Simulation summary

- trigonal LaIrSbO6 (#149), on the lattice of LaTaSbO6: PBEsol average DOS within approximately ±0.2 eV of the Fermi level 0.534 states/eV per atom, DOS spin polarization near EF -73.50 %, maximum local spin moment 0.618 Bohr magnetons
- tetragonal Ta2Cu3 (#139): HSE06 average DOS within approximately ±0.2 eV of the Fermi level 0.629 states/eV per atom
- TiW2Al6 (C222), at 3 GPa: SOGGA average DOS within approximately ±0.2 eV of the Fermi level 0.775 states/eV per atom
- tetragonal MgPt4PdSb (#123), +0.75% biaxial strain in the (001) plane: r2SCAN average DOS within approximately ±0.2 eV of the Fermi level 0.361 states/eV per atom, strain energy Es 1.304 meV per atom, average in-plane normal stress (+ tensile, − compressive) 1.648 GPa
- TaMo2N3 (R32): LDA average DOS within approximately ±0.2 eV of the Fermi level 0.513 states/eV per atom
- Ni3AgSn3 (Cm): LDA average DOS within approximately ±0.2 eV of the Fermi level 0.507 states/eV per atom
- tetragonal ZrIr6Al (#123), +2% uniaxial strain along [001]: HSE06 average DOS within approximately ±0.2 eV of the Fermi level 0.575 states/eV per atom, strain energy Es 4.390 meV per atom, applied uniaxial stress (σ > 0 for tension) 5.016 GPa
- cubic Ba2RuFeS6 (#225): WC average DOS within approximately ±0.2 eV of the Fermi level 0.923 states/eV per atom, DOS spin polarization near EF -7.48 %, maximum local spin moment 2.775 Bohr magnetons
- tetragonal BaCu2Ga2 (#129): HSE12 average DOS within approximately ±0.2 eV of the Fermi level 0.331 states/eV per atom
- hexagonal Mg4NiPdGe2 (#187): PBEsol average DOS within approximately ±0.2 eV of the Fermi level 0.300 states/eV per atom
- hexagonal Mn4SnC2As (#187): vdW-DF2 (remark: not the ground state) average DOS within approximately ±0.2 eV of the Fermi level 0.693 states/eV per atom, DOS spin polarization near EF -30.58 %, maximum local spin moment 2.153 Bohr magnetons
- hexagonal Cr (chromium metal) (#194): MS0 average DOS within approximately ±0.2 eV of the Fermi level 1.055 states/eV per atom, mean magnitude of the group velocity on the Fermi surface 3.618 10⁵ m/s
- HgGeBi2 (I-42d): PBEsol average DOS within approximately ±0.2 eV of the Fermi level 0.187 states/eV per atom
- Heusler TaCo2Al: PBEsol average DOS within approximately ±0.2 eV of the Fermi level 0.423 states/eV per atom, mean magnitude of the group velocity on the Fermi surface 2.911 10⁵ m/s, DOS spin polarization near EF 19.05 %, maximum local spin moment 0.973 Bohr magnetons [measured: ordered moment 0.75 μB (for Co)]
- tetragonal Ti2MoGa2 (#127): optB86b-vdW average DOS within approximately ±0.2 eV of the Fermi level 0.667 states/eV per atom
- tetragonal FeTi2Si2 (#127): r2SCAN average DOS within approximately ±0.2 eV of the Fermi level 0.446 states/eV per atom, DOS spin polarization near EF -18.83 %, maximum local spin moment 2.270 Bohr magnetons
- cubic Au2Pb (#225): HSE06 average DOS within approximately ±0.2 eV of the Fermi level 0.339 states/eV per atom, mean magnitude of the group velocity on the Fermi surface 11.90 10⁵ m/s
- FeCoPtNi (Pmmm), +1% biaxial strain in the (001) plane: r2SCAN average DOS within approximately ±0.2 eV of the Fermi level 0.510 states/eV per atom, DOS spin polarization near EF -44.07 %, maximum local spin moment 3.147 Bohr magnetons
- rock-salt yttrium monoselenide: r2SCAN average DOS within approximately ±0.2 eV of the Fermi level 0.492 states/eV per atom, mean magnitude of the group velocity on the Fermi surface 8.566 10⁵ m/s
- cubic NbRuCoGa (#216), on the lattice of NbRuCoAl: HSE06 average DOS within approximately ±0.2 eV of the Fermi level 0.243 states/eV per atom, DOS spin polarization near EF 99.91 %, maximum local spin moment 1.549 Bohr magnetons
- orthorhombic In2Al2NAs3 (#25), on the lattice of In2Al2NP3: r2SCAN average DOS within approximately ±0.2 eV of the Fermi level 0.018 states/eV per atom
- cubic MnFe2Si (#225), +1% biaxial strain in the (001) plane: r2SCAN average DOS within approximately ±0.2 eV of the Fermi level 0.937 states/eV per atom, mean magnitude of the group velocity on the Fermi surface 2.995 10⁵ m/s, DOS spin polarization near EF -33.48 %, maximum local spin moment 2.572 Bohr magnetons
- trigonal Ag2Se (silver(I) selenide) (#164): WC average DOS within approximately ±0.2 eV of the Fermi level 0.274 states/eV per atom, single-crystal elastic constant C11 124.9 GPa, single-crystal elastic constant C12 73.97 GPa, single-crystal elastic constant C13 64.79 GPa, single-crystal elastic constant C33 69.84 GPa
- Au4Ag2In3 (C2/m): rVV10 average DOS within approximately ±0.2 eV of the Fermi level 0.293 states/eV per atom